Computed values

tetragonal UZrN2 (I41/amd) by r²SCAN (remark: the magnetic order is undecided) → largest atomic magnetic moment 1.33 μ_B, magnetization 0.38 T, modulus of the electron spin polarization P(E_F) 3 %, ferromagnetic stabilization energy relative to the lowest competing magnetic order 2 meV per magnetic atom
CuIrS3 (Cmc21) by r²SCANh → calculated minimum vertical gap between the valence and conduction bands 1.63 eV, ρ 7.27 g/cm^3
rhombohedral TiTaC2 (R-3m) by r²SCAN+rVV10 → ρ 9.91 g/cm^3, decomposition energy (negative if stable) 10 meV/atom, cohesive energy (E_coh) 8.10 eV per atom, N(E_F) 0.28 per eV per atom
orthorhombic EuMnCl4 (Cmcm) by GGA-PBE → ρ 3.08 g/cm^3, cohesive energy (E_coh) 3.67 eV per atom
ScPt2Sn (P63/mmc) by r²SCAN → ρ 12.33 g/cm^3, cohesive energy (E_coh) 5.67 eV per atom, N(E_F) 0.40 per eV per atom
cubic Cs2TlMnF6 (Fm-3m) by GGA-PBE → largest atomic magnetic moment 3.19 μ_B, magnetization 0.23 T, modulus of the electron spin polarization P(E_F) 100 %, ferromagnetic stabilization energy relative to the lowest competing magnetic order 3 meV per magnetic atom
cubic HfVF6 (Fm-3m) by GGA-PBE → formation enthalpy -3.30 eV per atom
rhombohedral KN3 (R-3m) by HSE06 → formation enthalpy -0.06 eV per atom [measured: KN3 (I4/mcm): formation enthalpy = 1.381 kJ/mol (thermochemical measurement)]
cubic K3OCl (Pm-3m) by GGA-PBE → magnetic moment per atom 0.00 Bohr magnetons per atom
triclinic Rh2TeBr5 (P-1) by r²SCAN+D4 → calculated energy band gap 0.97 eV
NaSiH3 (Pnma) by r²SCAN → elastic shear modulus 10 GPa, Young's modulus E 24 GPa
orthorhombic K4PdSe4 (Ama2) by r²SCAN+rVV10 → volume per atom 33.8 Å3/atom
triclinic Ag2V2F15 (P-1) by r²SCAN+U → ρ 3.39 g/cm^3
monoclinic AgSeO4 (C2/c) by r²SCAN → calculated energy band gap 0.62 eV
rhombohedral Al3AsO6 (R-3) by r²SCAN+rVV10 → magnetic moment per atom 0.00 Bohr magnetons per atom
rhombohedral Na2Mn2GaO4F (R-3m) by r²SCAN+U → ρ 4.42 g/cm^3
trigonal MnCr2TiS6 (P-31m) by r²SCAN+rVV10 → volume per atom 17.9 Å3/atom
orthorhombic ScMoIBr5 (Pmma) by r²SCAN+U+rVV10 → ρ 4.31 g/cm^3, decomposition energy (negative if stable) 45 meV/atom
orthorhombic NdCoO3 by GGA-PBE → formation enthalpy -2.17 eV per atom
tetragonal ZnIn2SnN4 (I-42m) by HSE06 → calculated energy band gap 0.80 eV
trigonal Pb2ThSi2O8 (P3) by DD-r²SCANH with spin-orbit coupling → calculated energy band gap 4.94 eV
CeN (Fm-3m) by derived from LDA and from the RPA on formation and cohesion (on PBEsol's orbitals) → random-phase approximation energy of formation relative to the DFT value 0.05 eV per atom
monoclinic CsCoO2 (C2) by r²SCAN linear response, Monte Carlo → Néel temperature from linear-response theory 475 K [measured: CsCoO2 (Cmce): Néel temperature = 423.7 K (by muon-spin relaxation)]
KBa2Cu3As3 (P-62m) by GGA-PBE → formation enthalpy -0.61 eV per atom